{"formula": "PaPt3", "sg": "#194", "xc": "HSE06, intrinsic part, bands filled at 300 K", "spin Hall conductivity in HSE06 [ħ/e S/cm]": 257, "spin Hall conductivity in HSE06 with the spin along its own flow [ħ/e S/cm]": 48}
{"formula": "Mg2Pd3Au(010) slab", "sg": "#65", "xc": "r2SCAN", "surface energy [J/m²]": 1.38}
{"formula": "L12 YPd3", "sg": "Pm-3m", "xc": "r2SCAN", "volume [Å³ per atom]": 17.2, "lab value": "volume 16.89 Å³/atom (diffraction)"}
{"formula": "Ba4P2O", "sg": "#61", "case": "temperature: 300", "xc": "Boltzmann equation in r2SCAN+rVV10", "mean width of the phonons, as a share of their frequency, in r2SCAN with dispersion forces at 300 K [%]": 50.3}